Simulation summary

According to r²SCAN, MoNb3C2N2 [P4/mmm] has a formation energy of -0.70 eV/atom. At the r2SCAN+SOC level, orthorhombic GaAgSTe [I2₁2₁2₁, orthorhombic] shows a mean atomic volume of 25.7 Å³/atom. According to SevenNet-l3i5 (machine-learned potential), CoPt2Ni [P2/m] (+1.2% biaxial strain in the (001) plane) has a mean atomic volume of 13.8 Å³/atom. According to DFT-LDA, rhombohedral ordered In₀.₂₅Ga₀.₇₅As₀.₂₅Sb₀.₇₅ [R3m, rhombohedral] has a mean atomic volume of 27.9 Å³/atom. At the r²SCAN level, tetragonal Sc₃SiO [P4/mbm, tetragonal] shows a mean atomic volume of 16.0 Å³/atom. At the r²SCAN level, trigonal Si₇C₅ [P31m, trigonal] shows a calculated Vickers hardness (empirical relation) of 23.83 GPa, a longitudinal wave velocity of the polycrystalline aggregate of 11.46 km/s, an aggregate shear-wave velocity VS of 7.205 km/s and a Debye temperature ΘD from the average sound velocity of 1041 K. At the r²SCAN level, MnSn [P213] (on the lattice of MnGe) shows a N(E) within ~0.2 eV of EF of 0.388 states/eV per atom, a spin polarisation near the Fermi level of -28.61 % and a largest local magnetic moment (spin contribution) of 2.474 Bohr magnetons. At the r²SCAN level, monoclinic AlLaSeS [Pm, monoclinic] (biaxially strained by -0.8% in the (001) plane) (remark: without LO-TO splitting) shows an ω_max(Γ) of 328 1/cm. At the mBEEF level, HfMnCuRh [F-43m] (on the lattice of HfMnIrRh) shows a N(E) within ~0.2 eV of EF of 0.637 states/eV per atom, an average Fermi velocity of 4.686 10⁵ m/s, a spin polarisation near the Fermi level of -3.33 % and a largest local magnetic moment (spin contribution) of 4.120 Bohr magnetons. According to DD-r2SCANH, rhombohedral lanthanum gold oxide (LaAuO₂) [R3̄m, rhombohedral] (biaxially strained by +1.5% in the (0001) plane) has a computed bandgap of 4.31 eV. At the r²SCAN level, BaCuZnAs2 [I-4m2] shows a mean atomic volume of 21.9 Å³/atom. According to HSE06+D3(BJ), TiSnTe4 [P3m1] (remark: without LO-TO splitting) has an ω_max(Γ) of 268 1/cm. According to SevenNet-l3i5 (machine-learned potential), Al2PTaO8 [Cmmm] has a bulk modulus B0 of 207 GPa. At the MACE-MPA-0 (machine-learned potential) level, tetragonal Zr₅ScRu₂Pt₄ intermetallic [I4mm, tetragonal] shows a mean atomic volume of 18.4 Å³/atom. According to HSEsol, monoclinic calcium metaniobate [C2/m, monoclinic] has a minimum optical phonon frequency ω_min at the Γ point (imaginary modes negative) of 148.8 1/cm. According to GGA-PBEsol, rhombohedral magnesium cyanamide [R3̄m, rhombohedral] (12 GPa) has a mean atomic volume of 9.8 Å³/atom. According to PET-OMat-S (machine-learned potential), tetragonal copper nickel antimonide (CuNiSb) [P4/nmm, tetragonal] (remark: without LO-TO splitting) has an ω_max(Γ) of 222 1/cm. According to r2SCAN+D3(BJ)-ATM, fergusonite lanthanum niobate (biaxially strained by -2% in the (010) plane) has a computed bandgap of 4.22 eV. Experiment gives unstrained LaNbO4 (monoclinic fergusonite, C2/c) a band gap of 4.35 eV (powder, UV-vis diffuse reflectance). At the GGA-PBEsol level, CdZn3S4 [R3m] (at 0.5 GPa) (remark: without LO-TO splitting) shows an ω_max(Γ) of 344 1/cm. At the mTASK level, orthorhombic SnNi₂Ba₂SbGe₄ [Amm2, orthorhombic] (same cell size and shape as Ba₂Pt₂SnSbGe₄) shows a N(E) within ~0.2 eV of EF of 0.354 states/eV per atom. According to vdW-DF2, tetragonal LaIn₂Al intermetallic [P4/mmm, tetragonal] (remark: without LO-TO splitting) has an ω_max(Γ) of 149 1/cm. At the GGA-PBEsol level, orthorhombic ZrPt₅ intermetallic [Cmmm, orthorhombic] (remark: without LO-TO splitting) shows an ω_max(Γ) of 209 1/cm. According to HSE, tetragonal LaCuGa₆ intermetallic [P4/mmm, tetragonal] (same cell size and shape as LaAgGa₆) has a computed bandgap of 0.00 eV. At the HSE level, tetragonal lithium copper aluminum sulfide (LiCuAl₂S₄) [I4̄, tetragonal] shows a computed bandgap of 3.62 eV. According to PET-OMAD-S+D3(BJ) (machine-learned potential), orthorhombic yttrium scandium aluminum nitride (YSc₄AlN₆) [Pmmm, orthorhombic] (remark: without LO-TO splitting) has an ω_max(Γ) of 702 1/cm. At the HSE level, Mg2Cd2Hg2TeS5 [C2] (+3% uniaxial strain along [010]) shows a minimum optical phonon frequency ω_min at the Γ point (imaginary modes negative) of 23.73 1/cm. At the PBEsol on HSE06 bands + SOC level, orthorhombic cesium gallium hydride (CsGaH₂) [Cmcm, orthorhombic] shows an electron mobility averaged over all directions at 300 K of 112.1 cm²/(V s) and a μp at 300 K (isotropic average) of 36.98 cm²/(V s). At the GGA-PBEsol level, monoclinic Sn₂PbTe₂Se [C2, monoclinic] (remark: doubtful: it relaxed to a cell whose proportions differ from the given one's by over 8%) shows a highest Gamma-point phonon wavenumber of the calculated cell of 124.2 1/cm and an energy relative to the composition-weighted average of PbSn₂Te₃ and PbSn₂Se₃ in their Immm forms of 12.57 meV atom⁻¹. According to PET-MAD-S 1.6 (machine-learned potential), monoclinic ordered Zr₀.₅Ti₀.₅O₂ [C2, monoclinic] (biaxially strained by +3% in the (001) plane) has a mean atomic volume of 13.3 Å³/atom. At the PET-OMat-S (machine-learned potential) level, orthorhombic CuSbTe [Pmn2₁, orthorhombic] shows a minimum optical phonon frequency ω_min at the Γ point (imaginary modes negative) of 56.97 1/cm. At the r²SCAN level, rhombohedral iron gold fluoride (FeAuF₆) [R3̄, rhombohedral] shows a mass density of 5.583 g/cm³, an average nearest-neighbor distance ⟨dNN⟩ of 1.936 Å, a cell length a of 5.180 Å, a c-axis length of 14.09 Å and an average distance from the Fe site to its 6 nearest neighbors of 1.911 Å. According to HSE, cubic Laves phase Co₂Ta has a magnetic moment per atom of 1.68 μ_B/atom.